Computed values

CdZn6Se7 [R3m], -0.75% biaxial strain in the (0001) plane; DFT-PBEsol; hole eff. mass (directional harmonic avg.) 0.341 m0; E_strain 0.986 meV/atom; average in-plane normal stress (+ tensile, − compressive) -0.919 GPa
HgGeSe [P2_1/m]; DFT-PBEsol; mean atomic volume 24 A^3/atom
Zn5S2SeTe2 [Cm]; DFT-r2SCAN; theoretical bandgap energy 1.5 eV
Ba2SrAlO [P4/mmm]; DFT-PBEsol; mean atomic volume 30 A^3/atom
Pd4NiCuGa2 [P4/mmm]; DFT-r2SCAN; unit-cell edge length a 4.347 Å; c lattice constant 5.742 Å; density 10.52 g/cm^3; mean NN distance 2.602 Å
CoFe [Pnma], lattice parameters set to CoRh values; PBEsol+DMFT; theoretical bandgap energy 0.0 eV [expt.: unstrained CoFe (phase not stated): band gap = 0 eV (metallic, no gap)]
Ga4TeSe3 [Cm]; HSE06+D3; theoretical bandgap energy 1.6 eV
Sc4ZrFe5 [P4/mmm]; DFT-r2SCAN; net magnetic moment μ 0.6 μB/atom
Ti3TaMg2C2 [P3m1]; HISS+SOC; theoretical bandgap energy 0.0 eV
LiScNiSi [F-43m]; DFT-PBEsol; elastic stiffness constant C44 96.85 GPa; Poisson's ratio from the Hill-averaged bulk and shear moduli 0.220; aggregate compressional wave velocity V_P 7.169 km s⁻¹; polycrystalline shear wave velocity 4.297 km s⁻¹; θ_D^el 604.0 K
YInI [P-3m1]; PET-OMat-S (machine-learned potential) (remark: doubtful: it includes the strain energy of another functional's geometry); E_form -0.9 eV per atom
Sr2NiAg [P6_3/mmc]; DFT-HSE06; E_form 0.0 eV per atom
dilithium metasilicate [Cmc2_1]; DFT-PBEsol; density 2.534 g/cm^3; mean NN distance 1.726 Å; unit-cell edge length a 9.391 Å; b lattice parameter 5.382 Å; c lattice constant 4.666 Å; avg. NN distance at the Si site (4 neighbors) 1.649 Å [expt.: density = 2.48 g/cm³, a = 9.36, b = 5.395, c = 4.675 Å (diffraction, on the paper's own axes)]
Na2Se5 [C2/m]; DFT-r2SCAN; conduction-band effective mass 0.26 m0
MnGa2SbO8 [Cmmm]; DFT-PBEsol (remark: without LO-TO splitting); ω_max(Γ) 781 cm^-1
NbRuCoPt [Pmmm], biaxial ε_∥ = -1.5%, (001) plane; DFT-HSE06; D(E) averaged from about 0.2 eV below to about 0.2 eV above E_F 0.279 states/eV per atom; average v_F 6.843 10⁵ m/s